Simulation summary

[GW (G0W0@r²SCAN)] silicon monotelluride [Cmc2_1, orthorhombic], under biaxial strain of -3% in the (010) plane, other dimensions fixed: computed Eg^dir = 1.097 eV
[rSCAN] K3SeH [Pm-3m, cubic]: computed Eg^dir = 3.505 eV
[PBE0] GeSi3 [R3m], +1.6% biaxial strain in the (0001) plane, other dimensions held: computed Eg^dir = 2.145 eV
[HSE06+D3(BJ)] BiInSb2Te6 [Cm]: computed Eg^dir = 0.907 eV
[HSE06+D3(BJ)] ordered InSe0.75S0.25 [R3m, rhombohedral], P = 2 GPa: computed Eg^dir = 1.329 eV
[HSE06 hybrid DFT] barium oxide Ba4O3 [P-43m, cubic], +1.2% (111) biaxial strain: computed Eg^dir = 0.698 eV, E_strained − E_unstrained = 1.581 meV per atom, direction-averaged in-plane stress σip (positive for tension) = 0.659 GPa
[HSE06 hybrid DFT] potassium gold arsenide K5AuAs2 [R-3m, rhombohedral], lattice fixed to that of K5AuP2: computed Eg^dir = 1.864 eV
[HSE06 hybrid DFT] ordered In0.5Al0.25Ga0.25As0.5Sb0.5 [Pm, monoclinic], +3% (001) biaxial strain: computed Eg^dir = 0.205 eV
[evGW0@r²SCAN] HfAuAl [F-43m]: computed Eg^dir = 1.282 eV
[HSE06 hybrid DFT] Cd5S3Te2 [I-4m2], -1.5% uniaxial strain along [001]: computed Eg^dir = 1.377 eV, E_strained − E_unstrained = 0.500 meV per atom, longitudinal stress in uniaxial tension (+) or compression (−) = -0.358 GPa
[PBE0] barium triselenide [Cmcm, orthorhombic]: computed Eg^dir = 1.754 eV [experiment: BaSe3 (P-421m): smallest direct gap = 1.7 eV (powder, optical absorption edge)]
[PBEsol0] InAl2As2Sb [P3m1]: computed Eg^dir = 1.576 eV
[HISS] rubidium gold hydride Rb2AuH5 [I4mm, tetragonal]: computed Eg^dir = 2.911 eV
[HSE06+D3(BJ)] CuAgS4O10 [P-1, triclinic]: computed Eg^dir = 0.280 eV
[HISS+SOC] ScAuS2 [P3m1]: computed Eg^dir = 2.799 eV
[GGA-PBEsol] InAlSTe [Pm], +0.5% biaxial strain in the (001) plane: computed Eg^dir = 1.317 eV
[TASK] indium aluminum oxide InAlO3 [R-3, rhombohedral], lattice fixed to that of GaAlO3: computed Eg^dir = 5.527 eV
[HSEsol] ordered LiBeP0.5As0.5 [P4mm, tetragonal]: computed Eg^dir = 2.074 eV, hole eff. mass (directional harmonic avg.) = 0.312 m_e
[PBE0-1/3] Ca6Te2S3Se [C2, monoclinic]: computed Eg^dir = 4.442 eV
[HSE06 hybrid DFT] barium scandium bismuth oxide Ba2ScBiO6 [R-3, rhombohedral], +1% (0001) biaxial strain: computed Eg^dir = 3.547 eV
[QSGW] ferroelectric LiNbO3 [R3c], +2.4% uniaxial strain along [0001]: computed Eg^dir = 6.315 eV [experiment: unstrained LiNbO3 (R3c): smallest direct gap = 4.12 eV (optical absorption)]
[HSE06 hybrid DFT] K3TaSeTe3 [R3m]: computed Eg^dir = 2.053 eV, hole eff. mass (directional harmonic avg.) = 0.706 m_e
[HSE06 hybrid DFT] Rb2TlPO4 [Imm2, orthorhombic], lattice fixed to that of K2TlPO4: computed Eg^dir = 5.359 eV
[r2SCAN meta-GGA] Na6S2Se [I4/mmm, tetragonal]: computed Eg^dir = 2.881 eV
[HISS] rhombohedral barium titanate, +0.8% (11-20) biaxial strain: computed Eg^dir = 5.149 eV [experiment: unstrained BaTiO3 (tetragonal, P4mm): smallest direct gap = 3.13 eV (single crystal, 298 K, from k^2 extrapolation, optical absorption edge)]
[HSE06 hybrid DFT] K3Au2I [P4/mmm]: computed Eg^dir = 2.042 eV
[GGA-PBEsol] calcite calcium carbonate [R-3c, rhombohedral], P = 7.5 GPa: computed Eg^dir = 5.145 eV
[HSE06 hybrid DFT] Y2Sc3N5 [C2/m]: computed Eg^dir = 1.700 eV
[mTASK] bismuth oxyfluoride [R-3m, rhombohedral], lattice fixed to that of ErOF: computed Eg^dir = 4.832 eV [experiment: unstrained BiOF (P4/nmm): band gap = 3.4 eV]
[HSE06+D3(BJ)] HfSn2S4Se2 [Cm, monoclinic], -2.4% (001) biaxial strain: computed Eg^dir = 1.591 eV, E_strained − E_unstrained = 13.56 meV per atom, direction-averaged in-plane stress σip (positive for tension) = -4.135 GPa
[DFT-LDA] lithium barium scandium antimonide LiBaScSb2 [I-4m2, tetragonal] (remark: doubtful: the gap is so narrow that the bands may be crossed or inverted): computed Eg^dir = 0.395 eV
[HSE06+D3] ε-InSe [P-6m2], +0.5% uniaxial strain along [11-20]: computed Eg^dir = 1.184 eV, E_strained − E_unstrained = 0.137 meV per atom, longitudinal stress in uniaxial tension (+) or compression (−) = 0.295 GPa [experiment: unstrained InSe (P-6m2): band gap = 1.31 eV (4 K, near-band-edge photoluminescence peak)]